PBEsol+D3 predicts that AlPS2Se2 [P1, #1] has a reciprocal of the direction-averaged inverse hole effective mass of 0.901 m0.

DFT-PBEsol gives Zr4W [I4/m] an incompressibility of 106 GPa.

DFT-HSE06 gives Ir2RhCu [I-4m2] (on the lattice of Ir2RhPt) an electronic DOS in a window of about ±0.2 eV centered on the Fermi energy of 0.753 states/eV per atom and an average Fermi velocity of 4.808 10⁵ m/s.

rev-vdW-DF2 predicts that LaYInAl [F-43m] (on the lattice of LaYInZn) has an electronic DOS in a window of about ±0.2 eV centered on the Fermi energy of 0.454 states/eV per atom and an average Fermi velocity of 4.599 10⁵ m/s.

DFT-r2SCAN gives Mg3CaH4P4 [P2, #3] (remark: doubtful: it relaxed to a cell whose proportions differ from the given one's by over 8%) a S-wave velocity of the polycrystalline material of 2.699 km/s and a Debye temperature from elastic constants of 341.7 K.

MS-PBEl predicts that 1T-SiTe2 (+2.4% biaxial strain in the (0001) plane, other dimensions held) has an electronic DOS in a window of about ±0.2 eV centered on the Fermi energy of 0.465 states/eV per atom and an average Fermi velocity of 4.251 10⁵ m/s.

BLYP gives In2La4O [I4/mmm, #139] an electronic DOS in a window of about ±0.2 eV centered on the Fermi energy of 0.787 states/eV per atom.

DFT-PBEsol predicts that NaGaAs [C2/m] has a volume per atom of 23.2 Å3/atom.

SCAN+rVV10 gives Sb2SnSe5 [P1] (-0.8% biaxial strain in the (001) plane) a strain energy per atom of 0.303 meV per atom and an avg. in-plane stress (+ = tension) of -0.159 GPa.

DFT-PBEsol gives Al2GaP2N [Imm2, #44] (remark: doubtful) an average ε∞ of 9.471 and a direction-averaged n(0) of 3.077.

AM05 predicts that WLuO4 [P2/c, #13] (at 20 GPa) has an electronic DOS in a window of about ±0.4 eV centered on the Fermi energy of 0.465 states/eV per atom.

DFT-PBEsol gives Ba6STeSe4 [C2/m, #12] (remark: without LO-TO splitting) a highest-frequency Γ mode without LO–TO splitting of 183 1/cm.

DFT-HSE06 gives ordered Cd0.75Hg0.25Te [R3m, #160] a calculated smallest direct gap of 0.905 eV. In the lab, Cd0.75Hg0.25Te (alloy, F-43m) shows an optical gap of 1.03 eV (film, electrodeposited, annealed at 300 C, optical absorption).

DFT-PBEsol predicts that Rh2ScSi2 [I4/mmm, #139] has a lowest zone-centre optic mode frequency (negative when imaginary) of 144.2 1/cm, a phonon contribution to the basal-plane electrical resistivity at 300 K of 23.97 uOhm cm, a ρc (phonon-limited, 300 K) of 10.80 uOhm cm, a λe-ph of 0.277 and an electronic mean free path at T = 300 K of 9.357 nm.

DFT-r2SCAN gives GaAlAu4Mg2Ca2 [C222, #21] a crystal density of 7.960 g/cm³, an average distance from each atom to its closest neighbor of 2.756 angstrom, a cell length a of 5.923 angstrom, a lattice parameter b of 12.05 angstrom, a unit-cell parameter c of 5.921 angstrom and an avg. distance from Al to its 8 NNs of 2.789 angstrom.

DFT-HSE06 predicts that HfZr2TiN2 [Pm] has an E_f of -1.31 eV/atom.

SevenNet-0 (machine-learned potential) predicts that Ni4Pt [I4/m, #87] (-3% uniaxial strain along [110]) has a strain energy per atom of 3.887 meV per atom and a uniaxial stress (+ tensile, − compressive) of -3.331 GPa.

DFT-HSE06 gives InAl3Ga3P4Sb3 [Cm] a volume per atom of 24.5 Å3/atom.

DFT-HSE06 gives GaInNAs [R3m, #160] (-2% biaxial strain in the (0001) plane) a volume per atom of 18.5 Å3/atom.

PET-MAD-S 1.6 (machine-learned potential) gives V4B2SnGe [P-6m2, #187] a lowest zone-centre optic mode frequency (negative when imaginary) of 96.02 1/cm.

r2SCAN+D4 predicts that AlCuS2 [P63/mmc, #194] has an E_f of -0.89 eV/atom.

HISS+SOC gives MgGa3 [Pm-3m] an electronic DOS in a window of about ±0.2 eV centered on the Fermi energy of 0.285 states/eV per atom.

DFT-r2SCAN gives LaLuSe3 [Pnma] a cell length a of 7.677 angstrom, a lattice parameter b of 10.30 angstrom, a unit-cell parameter c of 6.958 angstrom, a crystal density of 6.650 g/cm³ and an average distance from each atom to its closest neighbor of 2.809 angstrom.

SCAN+rVV10 gives Pb7Se4Te3 [R3m, #160] (remark: doubtful: it includes the strain energy of another functional's geometry) an E_f of -0.47 eV/atom.

MACE-MPA-0 (machine-learned potential) predicts that CuMoNbZr [F-43m, #216] has a longitudinal acoustic velocity (polycrystalline average) of 5.011 km/s, a S-wave velocity of the polycrystalline material of 2.264 km/s and a Debye temperature from elastic constants of 296.3 K.

MACE-MPA-0 (machine-learned potential) gives BaCa8As2P4 [P1] an incompressibility of 40 GPa.

PET-MAD-S 1.6 (machine-learned potential) gives Sn4SiGe3 [Pmm2] (remark: without LO-TO splitting) a highest-frequency Γ mode without LO–TO splitting of 341 1/cm.

DFT-PBEsol predicts that Ca3GeO [Imma, #74] has a volume per atom of 20.4 Å3/atom. Measurements on Ca3GeO (Pm-3m) find a volume of 21.14 Å³/atom (diffraction).

B3PW91 gives CdO [P3m1, #156] a calculated VBM–CBM gap of 1.36 eV. Experimentally, CdO (phase not stated) has a band gap of 0.84 eV (low-temperature data where available).

PET-OMat-S (machine-learned potential) predicts that CdWN2 [P63mc] has a volume per atom of 12.3 Å3/atom.

PBEsol+SOC predicts that CrAu4 [C2/m] (+4.5% biaxial strain in the (001) plane) has a net magnetic moment μ of 0.00 μB/atom.

DFT-r2SCAN predicts that CuBSSe [Cc, #9] has an εs of 9.6.